Computed values

Calculations on Cs2SnBr3Cl3 (R3m) (1 + 1 superlattice) with PET-MAD-S 1.6 (machine-learned potential) yield a volume of 34.4 Å³/atom.
With MACE-MPA-0 (machine-learned potential), we obtain for Nb<sub>2</sub>TiMoN<sub>4</sub> (P-3m1, trigonal) ((2+2) SL) a volume of 10.4 Å³/atom.
With PET-MAD-S 1.6 (machine-learned potential), we obtain for CdHgSSe (P222<sub>1</sub>, orthorhombic) ((1+1) SL) a volume of 27.5 Å³/atom.
Calculations on V<sub>2</sub>TaNbO<sub>8</sub> (P-4m2, tetragonal) ((1+1) SL) with PBEsol yield a volume of 12.0 Å³/atom.
In the lab, Os (P63/mmc) shows a volume of 13.98 Å³/atom (diffraction). Calculations on Os (osmium) (P6<sub>3</sub>/mmc, hexagonal) with r2SCAN yield a volume of 14.0 Å³/atom.
With PBEsol, we obtain for Mg<sub>2</sub>SnGeO<sub>6</sub> (Pm, monoclinic) ((2+2) SL) a volume of 11.3 Å³/atom.
Experiment gives Sc (P63/mmc) a volume of 24.97 Å³/atom (diffraction). With MACE-MPA-0 (machine-learned potential), we obtain for hcp scandium (P6<sub>3</sub>/mmc, hexagonal) a volume of 24.3 Å³/atom.
With PBE, we obtain for ScTlS<sub>2</sub> (R-3m, rhombohedral) a volume of 23.6 Å³/atom.
With GFN1-xTB (tight binding), we obtain for InAlP<sub>2</sub> (Pmc2<sub>1</sub>, orthorhombic) a volume of 23.7 Å³/atom.
Calculations on AlBN<sub>2</sub> (P3m1, trigonal) with RPBE yield a volume of 8.4 Å³/atom.
Calculations on SnGeSeS (Pm, monoclinic) with rVV10 yield a volume of 25.6 Å³/atom.
With optB88-vdW, we obtain for PtPdTe2SeS (Pm) (2 + 2 superlattice) a volume of 22.8 Å³/atom.
With PBEsol, we obtain for ZrHf<sub>2</sub>PdSi<sub>4</sub> (Pm, monoclinic) a volume of 16.5 Å³/atom.
Calculations on AgCu2In (P4/mmm) with MACE-MPA-0 (machine-learned potential) yield a volume of 15.9 Å³/atom.
Calculations on Nb<sub>2</sub>Mo<sub>3</sub>W<sub>3</sub> (R-3m, rhombohedral) ((2+2) SL) with r2SCAN yield a volume of 16.3 Å³/atom.
In the lab, WSe2 (P63/mmc) shows a volume of 20.26 Å³/atom (diffraction). With rev-vdW-DF2, we obtain for 2H-tungsten(IV) selenide a volume of 21.0 Å³/atom.